Formula & Space group & System & observed & Method & Remark & Result \\
\hline
Ni4GeSi & P-6m2, #187 & - & - & r²SCAN & doubtful: it includes the strain energy of another functional's geometry & E_f -0.36 eV per atom \\
antifluorite Li2S & Fm-3m, #225 & (110)-plane biaxial strain: +3.6% & unstrained Li2S (Fm-3m): volume 15.62 Å³/atom (diffraction) & SevenNet-l3i5 (machine-learned potential) & - & atomic volume 16.5 A^3/atom \\
NiAg3 & Pmm2, #25 & - & - & EAM (force field) & - & modulus of rigidity (Hill average) 35.65 GPa; E_Hill 96.76 GPa; ν (Hill average) 0.357; polycrystalline longitudinal elastic wave velocity vl 4.012 km/s; polycrystalline transverse sound velocity 1.891 km/s; Debye temperature (elastic) 251.9 K \\
SrAl2HfO6 & P4/mmm & - & - & PBE & - & E_f -2.87 eV per atom \\
Mn2Fe2CoNi3 & P4mm, #99 & P = 20 GPa & - & PBEsol & - & a 2.362 Å; c lattice constant 13.91 Å; mass per unit volume 9.773 g cm⁻³; ⟨dNN⟩ 2.358 Å; d_min(Ni–first shell) 2.362 Å; longest Ni bond length in the first coordination shell 2.436 Å \\
PbZnS2 & R3m, #160 & - & - & PET-OMat-S (machine-learned potential) & - & atomic volume 27.1 A^3/atom \\
MgGeO3 & R32, #155 & (0001)-plane biaxial strain: -2.4% & unstrained MgGeO3 (C2/c): volume 10.88 Å³/atom (293 K, diffraction) & rigid-ion Morse (force field) & - & atomic volume 9.5 A^3/atom \\
YScTa2O8 & P2, #3 & (001)-plane biaxial strain: +1.6% & - & PBEsol & - & elastic strain energy 4.504 meV atom⁻¹; average in-plane stress (tensile positive) 3.971 GPa \\
Al4Sb3Bi & P-4m2, #115 & - & - & PBE & - & atomic volume 31.0 A^3/atom \\
FeCdSb2S2 & Pm, #6 & - & - & PBEsol & - & D(E) averaged from about 0.2 eV below to about 0.2 eV above EF 0.619 states/eV per atom \\
Pt & Fm-3m & - & plasma energy 5.15 eV (Drude fit by eye to infrared optical constants) & LDA & - & D(E) averaged from about 0.2 eV below to about 0.2 eV above EF 1.884 states/eV per atom; mean carrier speed at the Fermi energy 4.110 10⁵ m/s; direction-averaged ωp 8.444 eV; direction-averaged resistivity scaling figure of merit (ρ0λ) 3.583 10⁻¹⁶ Ω m² \\
Ge2STe & Pm, #6 & (001)-plane biaxial strain: +1.6% & - & PBE & - & a 4.419 Å; unit-cell parameter b 4.070 Å; c lattice constant 6.003 Å; mass per unit volume 4.728 g cm⁻³; ⟨dNN⟩ 2.566 Å; d_min(Ge–first shell) 2.428 Å \\